First-principles data

1. manganese(II) aluminate spinel (space group Fd-3m, #227): PBEsol (remark: not the ground state) magnetic moment 0.7 μ_B/atom
2. Mg₈SnSiGe₂ (space group I4/mmm, #139): LDA (remark: doubtful: the gap is so narrow that the bands may be crossed or inverted) calculated E_gap 0.0 eV
3. tantalum disulphide, atomically thin sheet: PBE (remark: without LO-TO splitting) top zone-centre optical mode 385 cm⁻¹
4. Co₄GeSi₃ (space group R3, #146): PBE mean atomic volume 11 Å³ per atom
5. beta-zinc pyrovanadate: PBEsol (remark: doubtful) hole conductivity effective mass (directional harmonic mean) 2.392 mₑ
6. InGa₃N₄ (space group Cm, #8), (100) biaxial strain, ε = -1%: PBE calculated minimum direct band gap 0.867 eV [experiment: In0.25Ga0.75N (alloy, wurtzite, P63mc): band gap = 2.71 eV (film, spectroscopic ellipsometry)]
7. titanium(III) oxybromide, atomically thin sheet: HSE06 calculated E_gap 0.0 eV
8. Sr₂TiZrO₆ (space group P4/mmm, #123), lattice fixed to that of Sr₂HfZrO₆: PBE+U (remark: doubtful) hole conductivity effective mass (directional harmonic mean) 1.483 mₑ